Simulation summary

With r2SCAN, we obtain for Pt2In intermetallic (P6_3/mmc) (P = 15 GPa) a mean density of states in a window of roughly ±0.2 eV centred on E_F of 0.249 states/eV per atom.

With rMS-RPBEl, we obtain for SrZnSn intermetallic (P-6m2) (remark: doubtful) an average v_F of 4.620 10⁵ m/s.

Calculations on TiSe5 (titanium selenide) (Cmcm) with SCAN+rVV10 yield a mean atomic volume of 24.2 Å^3/atom.

Experiment gives C18H16O4S2 (P21/c) a volume of 10.39 Å³/atom (293 K, diffraction). With HSE06+D3, we obtain for C18H16O4S2 (P2_1/c) a mean atomic volume of 10.1 Å^3/atom.

With PBEsol, we obtain for 2H-barium nickelate ((0001) in-plane biaxial strain of +1%) a conduction-band effective mass of 1.35 m_0.

Calculations on ordered Cd0.75Zn0.25S0.5Te0.5 (R3m) ((0001) in-plane biaxial strain of +0.5%) with HSE06 yield a calculated minimum direct energy gap of 0.978 eV, a total energy per atom referenced to zero strain of 0.407 meV per atom and a mean in-plane stress σ_∥ (positive = tensile) of 0.452 GPa.

Calculations on BaNiSnGe2 (barium nickel tin germanide) (I4mm) with PBEsol yield a mean density of states in a window of roughly ±0.2 eV centred on E_F of 0.384 states/eV per atom.

Calculations on CdPb2SnS4 (C2/m) (on the lattice of MgPb2SnS4) with LC-ωPBE (remark: doubtful: the step to a band edge, which was taken from another method's bands, may not hold here) yield a calculated VBM–CBM gap of 4.41 eV.

With AM05, we obtain for Ca2TaO3 (calcium tantalum oxide) (Immm) (P = 4 GPa) a mean density of states in a window of roughly ±0.2 eV centred on E_F of 0.372 states/eV per atom.

With PBEsol+DMFT, we obtain for TaVSi6C8 (Pm) (+3% uniaxial deformation along [100]) a calculated VBM–CBM gap of 0.00 eV.

With rVV10, we obtain for C2H6Mg (P2_1/c) a direction-averaged hole mass m_h (harmonic mean) of 1.935 m_0.

With PET-OMAD-S (machine-learned potential), we obtain for wurtz-stannite Ag2CdSiS4 a B_0 of 63 GPa.

Calculations on TiNbAlC (titanium niobium aluminum carbide) (P-3m1) with PBEsol yield a mean density of states in a window of roughly ±0.2 eV centred on E_F of 0.305 states/eV per atom.

With r2SCAN, we obtain for Sc2Ti2Ni7Pd5 intermetallic (I-42m) ((001) in-plane biaxial strain of -1.5%) a mean atomic volume of 13.2 Å^3/atom.

Calculations on Th4N2Bi2SO (C222) with HSE06 yield a longest center-to-vertex distance in the N coordination polyhedron of 2.462 Å.

With PBEsol, we obtain for SnGe2SSe2 (P3m1) a mean atomic volume of 22.4 Å^3/atom.